Q: What does GGA-PBEsol give for Ba₂BiS₆Ta (Fm3̄m, #225)?
A: The a-axis length is 10.14 angstrom, the calculated density is 5.465 g cm⁻³, the avg. NN distance r_NN is 2.667 angstrom, the smallest first-neighbour distance of sulfur is 2.405 angstrom and the longest S–X distance (X = first-shell neighbor) is 2.663 angstrom.

Q: What does PBE+U give for F₇HfMnRb (Cmcm, #63)?
A: The a-axis length is 6.722 angstrom, the b is 11.14 angstrom and the c-axis length is 8.365 angstrom.

Q: What does GGA-PBEsol give for Al₂InN₃ (P3m1, #156)?
A: The a-axis length is 3.229 angstrom, the c-axis length is 8.018 angstrom, the calculated density is 4.835 g cm⁻³, the avg. NN distance r_NN is 1.922 angstrom, the smallest first-neighbour distance of indium is 2.080 angstrom and the longest In–X distance (X = first-shell neighbor) is 2.171 angstrom.

Task: estimate the GGA-PBEsol result for TaMn3Zn4 (Cmmm) (+1.5% biaxial strain in the (100) plane).
Answer: a-axis length 7.043 angstrom, b 11.10 angstrom, c-axis length 2.765 angstrom, calculated density 9.333 g cm⁻³, avg. NN distance r_NN 2.585 angstrom and smallest first-neighbour distance of tantalum 2.611 angstrom

Task: estimate the GGA-PBEsol result for HfSi₄Ti (Amm2, #38).
Answer: a-axis length 3.601 angstrom, b 3.589 angstrom, c-axis length 13.93 angstrom, calculated density 6.248 g cm⁻³ and avg. NN distance r_NN 2.524 angstrom

Q: What does GGA-PBE give for RuNbO4 (Cmmm) (-0.8% uniaxial strain along [100])?
A: The a-axis length is 6.644 angstrom, the b is 6.727 angstrom, the c-axis length is 3.065 angstrom, the calculated density is 6.255 g cm⁻³, the avg. NN distance r_NN is 2.010 angstrom and the smallest first-neighbour distance of oxygen is 1.999 angstrom.

Q: What does GGA-PBEsol give for alpha-GeTe (R3m, #160)?
A: The a-axis length is 4.162 angstrom, the c-axis length is 10.49 angstrom, the calculated density is 6.336 g cm⁻³, the avg. NN distance r_NN is 2.827 angstrom, the smallest first-neighbour distance of germanium is 2.827 angstrom and the longest Ge–X distance (X = first-shell neighbor) is 3.132 angstrom.
Experiment gives it a = 4.156, c = 10.663 Å (rhombohedral, hexagonal axes) and a density of 6.19 g/cm³ (298 K).

Task: estimate the GGA-PBE result for Mn2AlB2 MAB phase (Cmmm) (-1.6% uniaxial strain along [100]).
Answer: a-axis length 2.845 angstrom, b 11.18 angstrom, c-axis length 2.840 angstrom, calculated density 5.827 g cm⁻³, avg. NN distance r_NN 2.000 angstrom and smallest first-neighbour distance of boron 1.736 angstrom
Measurements on Mn2AlB2 (Cmmm) find a = 2.92, b = 11.061, c = 2.896 Å (powder XRD, on the paper's own axes).

Task: estimate the GGA-PBEsol result for CaCo₂Mg₉ (P6/mmm, #191).
Answer: a-axis length 8.776 angstrom, c-axis length 3.949 angstrom, calculated density 2.374 g cm⁻³ and avg. NN distance r_NN 2.714 angstrom

Q: What does PBE+D3(BJ) give for S₃W (P4/nmm, #129)?
A: The a-axis length is 6.309 angstrom, the c-axis length is 5.701 angstrom, the calculated density is 4.098 g cm⁻³, the avg. NN distance r_NN is 2.217 angstrom and the shortest W nearest-neighbor distance is 2.124 angstrom.

Task: estimate the PBE+D3(BJ) result for S₃Se₅W₄ (Cm, #8) (+0.75% biaxial strain in the (100) plane).
Answer: a-axis length 25.66 angstrom, b 3.256 angstrom, c-axis length 5.637 angstrom, calculated density 8.863 g cm⁻³, avg. NN distance r_NN 2.466 angstrom and smallest first-neighbour distance of selenium 2.533 angstrom

Q: What does r2SCAN meta-GGA give for Ge₂Si₄W₃ (Cm, #8) (at 4 GPa)?
A: The a-axis length is 8.522 angstrom, the b is 3.229 angstrom, the c-axis length is 9.699 angstrom, the calculated density is 10.88 g cm⁻³, the avg. NN distance r_NN is 2.594 angstrom and the smallest first-neighbour distance of silicon is 2.576 angstrom.

Q: What does GGA-PBE give for AuCuSn2 (C2/m) (-1% uniaxial strain along [001])?
A: The a-axis length is 22.63 angstrom, the b is 4.309 angstrom, the c-axis length is 5.290 angstrom, the calculated density is 9.617 g cm⁻³, the avg. NN distance r_NN is 2.713 angstrom and the smallest first-neighbour distance of gold is 2.645 angstrom.

Q: What does GGA-PBE give for F₂HLi (R3̄m, #166) (-1% biaxial strain in the (0001) plane)?
A: The a-axis length is 3.001 angstrom, the c-axis length is 13.29 angstrom, the calculated density is 2.208 g cm⁻³, the avg. NN distance r_NN is 1.369 angstrom, the smallest first-neighbour distance of lithium is 2.035 angstrom and the longest Li–X distance (X = first-shell neighbor) is 2.035 angstrom.
When unstrained F2HLi (CsCl2I type, R-3m) is measured, a = 3.003, c = 13.186 Å. When unstrained F2HLi (R-3m) is measured, the density is 2.22 g/cm³.

Task: estimate the r2SCAN meta-GGA result for GeSi₉ (I4̄, #82).
Answer: a-axis length 8.633 angstrom, c-axis length 5.460 angstrom, calculated density 2.656 g cm⁻³ and avg. NN distance r_NN 2.359 angstrom

Q: What does GGA-PBEsol give for YTaO4 (P-4m2) (at 4.5 GPa)?
A: The a-axis length is 3.534 angstrom, the c-axis length is 5.273 angstrom, the calculated density is 8.420 g cm⁻³, the avg. NN distance r_NN is 2.095 angstrom and the mean bond length between the Y site and its 4 nearest neighbours is 2.167 angstrom.
Experiment gives YTaO4 (phase not stated) at ambient pressure a density of 7.5 g/cm³ (Nb-activated phosphor).

Q: What does GGA-PBE give for Al₂GaInO₆ (R3, #146) (+2% biaxial strain in the (0001) plane)?
A: The a-axis length is 5.185 angstrom, the c-axis length is 13.40 angstrom, the calculated density is 5.340 g cm⁻³, the avg. NN distance r_NN is 1.960 angstrom, the smallest first-neighbour distance of indium is 2.121 angstrom and the longest In–X distance (X = first-shell neighbor) is 2.307 angstrom.

Task: estimate the GGA-PBEsol result for Al₂Co₈NbTi (P3m1, #156).
Answer: a-axis length 4.627 angstrom, c-axis length 7.580 angstrom, calculated density 7.872 g cm⁻³ and avg. NN distance r_NN 2.415 angstrom

Q: What does GGA-PBE give for HoMn₄P₂ (P4₂/mnm, #136)?
A: The a-axis length is 6.992 angstrom and the c-axis length is 3.689 angstrom.

Task: estimate the GGA-PBE result for cubic BaF₂ (-0.8% uniaxial strain along [111]).
Answer: a-axis length 6.233 angstrom, calculated density 4.810 g cm⁻³ and average lateral strain 0.253 %
In the lab, unstrained BaF2 (CaF2 type, Fm-3m) shows a density of 4.9 g/cm³ (powder, 300 K, X-ray diffraction). In the lab, unstrained BaF2 (Fm-3m) shows a = 6.2 Å (298 K).

Task: estimate the GGA-PBE result for Au₂Fe₄Ge₂Si₅ (C2/m, #12).
Answer: a-axis length 12.90 angstrom, b 3.692 angstrom, c-axis length 8.172 angstrom and β (conventional cell) 106.6 deg

Task: estimate the GGA-PBEsol result for Ca₂GePd₂ (Fdd2, #43) (+0.5% biaxial strain in the (100) plane).
Answer: a-axis length 9.803 angstrom, b 15.46 angstrom, c-axis length 5.574 angstrom, calculated density 5.751 g cm⁻³, avg. NN distance r_NN 2.703 angstrom and smallest first-neighbour distance of germanium 2.484 angstrom

Q: What does r2SCAN+D3(BJ) give for Bi₂Se (P3̄m1, #164) (-0.5% biaxial strain in the (0001) plane)?
A: The a-axis length is 4.179 angstrom, the c-axis length is 24.36 angstrom, the calculated density is 8.958 g cm⁻³, the avg. NN distance r_NN is 2.998 angstrom, the smallest first-neighbour distance of bismuth is 2.930 angstrom and the longest Bi–X distance (X = first-shell neighbor) is 3.415 angstrom.

Q: What does GGA-PBEsol give for Al₂FeLa₃O₉ (P4/mmm, #123)?
A: The a-axis length is 3.773 angstrom, the c-axis length is 11.39 angstrom, the calculated density is 6.870 g cm⁻³, the avg. NN distance r_NN is 2.041 angstrom, the smallest first-neighbour distance of aluminum is 1.877 angstrom and the longest Al–X distance (X = first-shell neighbor) is 1.886 angstrom.